Calculated properties

At the TM level, In₂Hf₂O₇ (C2/m) shows a computed smallest direct gap of 2.737 eV. At the DFT-HSE06 level, HfPbO₄ (Pmmm) (using the HfSnO₄ cell parameters) shows a computed smallest direct gap of 2.525 eV. At the MS2 level, Sr₃OSe₂ (P-3m1) (using the Sr₃OS₂ cell parameters) shows a computed smallest direct gap of 2.802 eV. At the DFT-PBEsol level, Rb₂NbSeCl₅ (I4mm) shows a computed smallest direct gap of 1.462 eV. According to DD-RSH-CAM, ScIn₂GaN₄ (C2/m) (biaxial ε∥ = +1.5%, (010) plane) has a computed smallest direct gap of 2.097 eV. At the LAK level, LiHfIrGe (F-43m) (+1.5% [001]/[110] shear strain) shows a computed smallest direct gap of 1.940 eV. According to DFT-HSE06, LaAuSe2 (C2/m) (-1% biaxial strain in the (001) plane) has a computed smallest direct gap of 1.957 eV. According to SG4, RbN3 (R-3m) (on the lattice of KN3) has a computed smallest direct gap of 4.544 eV. At the DFT (LDA) level, Ta₂O₅ (tantalum pentoxide) (Cmmm) shows a computed smallest direct gap of 2.718 eV. In experiments on Ta2O5 (Amm2), the band gap is 4.0 eV (powder, diffuse reflectance). At the HSEsol level, 3R-tungsten disulfide shows a computed smallest direct gap of 2.420 eV. Experiment gives it a smallest direct gap of 2.06 eV (3R, 77 K, A exciton transition energy, exciton binding not added). According to HISS, ilmenite zinc metastannate (uniaxially strained by +3.6% along [0001], zero transverse strain) has a computed smallest direct gap of 4.553 eV, a ΔE vs. the undeformed cell of 10.23 meV/atom and a longitudinal stress in uniaxial tension (+) or compression (−) of 7.752 GPa. Measurements on unstrained ZnSnO3 (R-3) find an optical gap of 3.7 eV (at an unstated temperature, by optical absorption). According to rVV10, HSbS₂ (C2/m) (biaxial ε∥ = +2.4%, (010) plane) has a computed smallest direct gap of 1.430 eV.